ε-MoO<sub>3</sub> was studied in hybrid DFT (HSE06), where its computed min. direct gap equals 4.23 eV and its computed fundamental gap including spin–orbit effects equals 3.29 eV. Experiment gives MoO3 (orthorhombic alpha-MoO3, Pnma) a smallest direct gap of 3.2 eV (nanostructure, diffuse reflectance spectroscopy) and a band gap of 3.2 eV.
Cu3Be2Ga3Te8 (P-4) was studied in hybrid DFT (HSE06), where its computed min. direct gap equals 1.64 eV and its computed fundamental gap including spin–orbit effects equals 1.33 eV.
KAgGeF6 (P321) was studied in hybrid DFT (HSE06), where its computed min. direct gap equals 5.00 eV, its computed fundamental gap including spin–orbit effects equals 4.86 eV, its density ρ equals 3.57 g/cm3 and its signed distance to the hull of all other phases (positive above) equals -12 meV per atom.
CuO<sub>13</sub>S<sub>4</sub> (C2/c) was studied in r2SCAN+U+rVV10, where its computed min. direct gap equals 2.22 eV.